Calculated properties

According to GGA-PBEsol, In₂NP in R3m has an atomic volume of 20.1 Å3/atom. As measured, VF3 (R-3c) has a volume of 12.95 Å³/atom (diffraction). According to LDA, vanadium(III) fluoride in R3̄c has an atomic volume of 11.0 Å3/atom. According to vdW-DF, AlGaPAs in Pmc2₁ has an atomic volume of 23.4 Å3/atom. According to GGA-PBEsol, ZrAlC₂ in P4/mmm has an atomic volume of 11.5 Å3/atom. At the GGA-PBEsol level, Ac4O4Br3Cl in I4mm shows an atomic volume of 22.1 Å3/atom. At the GGA-PBEsol level, In₃PAs₂ in Imm2 shows an atomic volume of 27.3 Å3/atom. According to PET-OMAD-S (machine-learned potential), HgZnSeTe in P3m1 has an atomic volume of 28.3 Å3/atom. Experimentally, Mg3P2 (Pn-3m) has a volume of 20.75 Å³/atom (diffraction). According to GGA-PBE, magnesium phosphide in Pn3̄m has an atomic volume of 21.8 Å3/atom. At the r2SCAN+D3(BJ) level, PtSTe in P3̄m1 shows an atomic volume of 20.8 Å3/atom. As measured, SbI3Cl8 (P-1) has a volume of 31.29 Å³/atom (diffraction). At the r2SCAN+D3(BJ)-ATM level, SbI₃Cl₈ in P1̄ shows an atomic volume of 32.0 Å3/atom. When YNbO4 (C2/c) is measured, the volume is 12.36 Å³/atom (diffraction). According to GGA-PBE, YNbO4 in P21/c has an atomic volume of 13.3 Å3/atom. At the MACE-MPA-0+D3(BJ) (machine-learned potential) level, ScInGaAlO6 in R3 shows an atomic volume of 10.5 Å3/atom. At the Stillinger-Weber (force field) level, Zn4TeSe2S in P-42m shows an atomic volume of 23.6 Å3/atom. According to LDA, ZrSn₂S₆ in C2/m has an atomic volume of 21.8 Å3/atom. According to PET-OMat-S (machine-learned potential), VCoNiSi₃ in R3m has an atomic volume of 13.2 Å3/atom. At the SevenNet-0+D3(BJ) (machine-learned potential) level, Tl₃Ga₃Se₅Te in Cm shows an atomic volume of 28.6 Å3/atom.